First-principles data

With LAK, we obtain for SnCo7 (Fm-3m) (+1.6% uniaxial strain along [110]) (remark: doubtful) an elastic strain energy of 0.747 meV atom⁻¹ and a σ (uniaxial, tension positive) of 1.496 GPa.

Calculations on NbLi3SeTe3 (R3m) with DFT-PBEsol yield a bulk modulus B0 of 8 GPa.

Calculations on CoW5 (Cmmm) with PBEsol+DMFT yield a largest local d moment surviving at long times in the paramagnet of 1.031 μ_B, a largest instantaneous d-shell moment m_inst of 1.661 μ_B and a ratio of the quasiparticle effective mass to the band mass of 2.128.

With PBE0@PBE, we obtain for rutile GeO2 (P42/mnm) (+0.5% uniaxial strain along [100]) a calculated direct band gap of 4.167 eV. In experiments on unstrained GeO2 (rutile, P42/mnm), the band gap is 4.6 eV (single crystal, spectroscopic ellipsometry).

Calculations on In4NP3 (P3m1) with DFT-PBEsol yield a bulk modulus B0 of 74 GPa.

With HSE03, we obtain for Ti12CO3N2 (Cmm2) (at 7.5 GPa) a calculated band gap Eg of 0.00 eV.

With DFT-PBEsol, we obtain for CdGeO3 (R-3c) (at 20 GPa) a directionally averaged hole effective mass (harmonic mean) of 1.842 m₀.

With HSE06+BSE, we obtain for CCl2F2 (Fdd2) (at 1 GPa) an EB of the lowest-lying direct exciton of 3.344 eV and a n at 589 nm including e–h interaction of 1.635.

Calculations on AgBaSi6 (P4/mmm) with PET-OMat-S (machine-learned potential) (remark: without LO-TO splitting) yield a top zone-centre optical mode of 392 cm^-1.

With rSCAN, we obtain for SnPt6Ta (P4/mmm) (remark: doubtful: it includes the strain energy of another functional's geometry) a ΔEf of -0.56 eV per atom.

Calculations on SnGe2SiSe8 (P-4) (-0.5% biaxial strain in the (100) plane) with MACE-MPA-0 (machine-learned potential) yield a mean atomic volume of 29.5 Å³/atom.

Calculations on TiIn2KCl6 (R3) (-1% uniaxial strain along [1-100]) with DFT-PBEsol yield a magnetization M of 0.10 μ_B/atom.

Calculations on BiCaBaBr (R-3m) (-3% uniaxial strain along [1-100]) with DFT-r2SCAN yield an a-axis lattice constant of 5.202 Å, a c lattice constant of 39.62 Å, a calculated density of 4.900 g/cm3, a mean distance to the closest neighbouring atom of 3.212 Å, a minimum distance from Bi to its nearest neighbors of 3.170 Å and a largest Bi–ligand distance in the first coordination shell of 3.763 Å.

With DFT-r2SCAN, we obtain for Na3AsS4 (I-43m) a directionally averaged hole effective mass (harmonic mean) of 0.995 m₀.

With PBEsol+D3, we obtain for Ag3PS4 (Pmn21) (-3.6% uniaxial strain along [010], other dimensions held) a directionally averaged hole effective mass (harmonic mean) of 1.007 m₀.

Calculations on Ni2Ge (P4/nmm) (+2% biaxial strain in the (001) plane) with DFT-PBEsol yield a calculated band gap Eg of 0.00 eV.

With mBJ, we obtain for CsNbN2 (Fd-3m) a 50th-percentile optical transition energy of 4.606 eV.

Calculations on Hf4Te3Se5 (Pm) (on the lattice of Pt4Te3Se5) with DFT-PBEsol yield a near-Fermi-level density of states (DOS, window half-width ≈ 0.4 eV) of 0.335 states/eV per atom.

With DFT-PBEsol, we obtain for GaCuPtSc (F-43m) a ΔEf of -0.72 eV per atom.

With vdW-DF3-opt1, we obtain for C10H6Cl2AuI4N2 (P-1) a near-Fermi-level density of states (DOS, window half-width ≈ 0.4 eV) of 0.112 states/eV per atom.

With DFT-r2SCAN, we obtain for In2TeS (Ima2) a mean atomic volume of 29.8 Å³/atom.

Calculations on LuY2Mg3N3O3 (C2/m) with HISS yield a calculated band gap Eg of 2.76 eV.

Calculations on LiNiC2O6 (R-3) with rMS-RPBEl yield a magnetization M of 0.10 μ_B/atom.

With DFT-PBEsol, we obtain for TaSn2 (P6222) a bulk modulus B0 of 129 GPa.